Calculated properties

We ran GGA-PBEsol on MgZnO2 (space group I-42d) and found that its volume is 11.9 Å³ per atom.

We ran GGA-PBE on tetragonal AgCuIn<sub>2</sub>Se<sub>2</sub>S<sub>2</sub> (space group P-4, No. 81) (biaxially strained by -1.6% in the (100) plane) and found that its volume is 24.9 Å³ per atom.

We ran MACE-MPA-0 (machine-learned potential) on monoclinic LiCdGa<sub>2</sub> intermetallic (space group P2/m, No. 10) and found that its volume is 18.5 Å³ per atom.

When tetragonal cesium rubidium tin iodide CsRbSn<sub>2</sub>I<sub>6</sub> (space group P4/mmm, No. 123) is calculated with PET-OMat-S+D3(BJ) (machine-learned potential), the volume is 47.4 Å³ per atom.

We ran GGA-PBEsol on cubic rubidium copper fluoride RbCuF<sub>3</sub> (space group Pm-3m, No. 221) and found that its volume is 13.3 Å³ per atom.

When tetragonal MoGeSi (space group I4mm, No. 107) (biaxially strained by +2% in the (001) plane) is calculated with GGA-PBE, the volume is 15.0 Å³ per atom.

When rock-salt PbTe (space group Fm-3m, No. 225) (biaxially strained by -0.5% in the (001) plane) is calculated with LDA, the volume is 31.8 Å³ per atom. Experiment gives unstrained PbTe (Fm-3m) a volume of 33.36 Å³/atom (120 K, diffraction).

When B20 MnSi (uniaxial strain ∥ [110]: +3%) is calculated with PET-OMat-S (machine-learned potential), the volume is 11.8 Å³ per atom. Measurements on unstrained MnSi (P213) find a volume of 11.82 Å³/atom (diffraction).

When Ti2CN (space group Cm) is calculated with PET-OMat-S (machine-learned potential), the volume is 9.9 Å³ per atom.

When tetragonal ordered Zr<sub>0.5</sub>Ti<sub>0.5</sub>N (space group P4/mmm, No. 123) is calculated with r²SCAN, the volume is 11.0 Å³ per atom.

We ran GGA-PBEsol on monoclinic hafnium tin sulfide HfSnS<sub>4</sub> (space group Cm, No. 8) and found that its volume is 25.2 Å³ per atom.

We ran PET-OMAD-S (machine-learned potential) on tetragonal calcium strontium tin oxide CaSrSn<sub>2</sub>O<sub>6</sub> (space group P4/mmm, No. 123) (at 12 gigapascals) and found that its volume is 12.3 Å³ per atom.

We ran GGA-PBE on rhombohedral Hg<sub>3</sub>Zn<sub>2</sub>Se<sub>2</sub>Te<sub>3</sub> (space group R3m, No. 160) (uniaxial strain ∥ [11-20]: +1.2%) and found that its volume is 31.5 Å³ per atom.

We ran GGA-PBEsol on orthorhombic ordered NiGe<sub>0.5</sub>Si<sub>0.5</sub> (space group Pmn2<sub>1</sub>, No. 31) (uniaxial strain ∥ [010]: -1%) and found that its volume is 12.4 Å³ per atom.

When cubic TiWCo<sub>4</sub> intermetallic (space group F-43m, No. 216) is calculated with GGA-PBE, the volume is 12.1 Å³ per atom.

We ran SCAN on rhombohedral titanium carbide Ti<sub>8</sub>C<sub>5</sub> (space group R-3m, No. 166) and found that its volume is 12.3 Å³ per atom.

We ran PET-OMat-S+D3(BJ) (machine-learned potential) on rhombohedral MoSeTe (space group R3m, No. 160) (biaxially strained by -1% in the (0001) plane) and found that its volume is 21.6 Å³ per atom.

We ran r²SCAN on orthorhombic magnesium zinc oxide Mg<sub>5</sub>ZnO<sub>6</sub> (space group Cmmm, No. 65) and found that its volume is 9.3 Å³ per atom.

We ran GGA-PBE on cubic bismuth phosphide BiP (space group F-43m, No. 216) and found that its volume is 34.8 Å³ per atom.

We ran rigid-ion Morse (force field) on MnAl<sub>2</sub>O<sub>4</sub> spinel (space group Fd-3m, No. 227) (biaxially strained by -0.8% in the (001) plane) and found that its volume is 9.7 Å³ per atom.

When TaNbCo6 (space group P-6m2) (-0.75% uniaxial strain along [11-20]) is calculated with PET-OMat-S (machine-learned potential), the volume is 12.0 Å³ per atom.

When monoclinic In<sub>3</sub>AlP<sub>2</sub>N<sub>2</sub> (space group Cm, No. 8) is calculated with PET-MAD-S 1.6 (machine-learned potential), the volume is 18.9 Å³ per atom.

When cubic SrTiO<sub>3</sub> (space group Pm-3m, No. 221) (biaxially strained by +3% in the (001) plane) is calculated with rigid-ion Morse (force field), the volume is 12.5 Å³ per atom. In the lab, unstrained SrTiO3 (Pm-3m) shows a volume of 11.85 Å³/atom (diffraction).

When monoclinic TaScSb₂Cl₂ (space group P2/m) is calculated with PBE+D3(BJ), the volume is 23.0 Å³ per atom.

When monoclinic CoPd<sub>3</sub>GeSi<sub>3</sub> (space group Pm, No. 6) is calculated with PET-MAD-S 1.6 (machine-learned potential), the volume is 14.2 Å³ per atom.

When trigonal titanium oxide TiO<sub>2</sub> (space group P3<sub>1</sub>21, No. 152) (uniaxial strain ∥ [1-100]: +1.6%) is calculated with GFN1-xTB (tight binding) (remark: doubtful), the volume is 17.1 Å³ per atom. In experiments on unstrained TiO2 (P42/mnm), the volume is 10.41 Å³/atom (diffraction).

We ran GGA-PBEsol on tetragonal Cu<sub>3</sub>PTe<sub>4</sub> (space group I-42m, No. 121) (biaxially strained by -2% in the (100) plane) and found that its volume is 24.6 Å³ per atom.

We ran PET-OMat-S (machine-learned potential) on CuSmBiO₄ (space group I4mm) (+1.6% uniaxial strain along [100]) and found that its volume is 14.0 Å³ per atom.

We ran rigid-ion Morse (force field) on orthorhombic strontium tin oxide SrSnO<sub>3</sub> (space group Imma, No. 74) and found that its volume is 13.4 Å³ per atom. As measured, SrSnO3 (Pnma) has a volume of 13.13 Å³/atom (diffraction).

We ran r²SCAN on tetragonal W<sub>2</sub>TeO<sub>9</sub> (space group P4/mmm, No. 123) (biaxially strained by -1% in the (001) plane) and found that its volume is 13.3 Å³ per atom.

We ran MACE-MPA-0 (machine-learned potential) on monoclinic CrFe<sub>4</sub> intermetallic (space group C2/m, No. 12) (uniaxial strain ∥ [001]: +2.4%) and found that its volume is 11.9 Å³ per atom.

We ran LDA on Sb2STe2 (space group R3m) (-0.5% biaxial strain in the (0001) plane) and found that its volume is 27.9 Å³ per atom.